Ba2Au3Al4As [P-4m2] | r²SCAN | density: 7.659 g/cm³ | mean distance to the nearest neighbour: 2.819 Å | lattice constant a: 4.651 Å | lattice constant c: 10.51 Å | mean distance from the Al site to its first shell of neighbours: 2.664 Å
Na3SbS4 [I-43m] | SevenNet-l3i5+D3(BJ) (machine-learned potential) | volume: 21.5 Å³ per atom [lab value: Na3SbS4 (P-421c): volume = 23.39 Å³/atom (diffraction)]
In3Ga4AlAs8 [Pm] | PET-OMAD-S (machine-learned potential) | formation energy: -0.26 eV per atom
Zr3CrN4 [R-3m] | GGA-PBEsol | density: 7.264 g/cm³ | mean distance to the nearest neighbour: 2.200 Å | lattice constant a: 3.179 Å | lattice constant c: 29.91 Å | mean distance from the Zr site to its 6 nearest neighbours: 2.257 Å
Pb5MgSeTe5 [P3m1] | TASK | mean electron effective mass: 0.30 electron masses
C10H4F2O2Te [Pnma] | HSE06+D3 | computed smallest direct gap: 3.730 eV | hole mass (harmonic mean over directions): 4.184 m_e
ScRu2BP [Cmcm] | MACE-MPA-0 (machine-learned potential) | lowest optical phonon at the zone centre (negative if imaginary): 84.16 cm⁻¹
RhSn2 [Cmce], +1% biaxial strain in the (010) plane | r²SCAN | longest distance from Rh to its first shell of neighbours: 2.932 Å | strain normal to the (010) plane: -0.778 %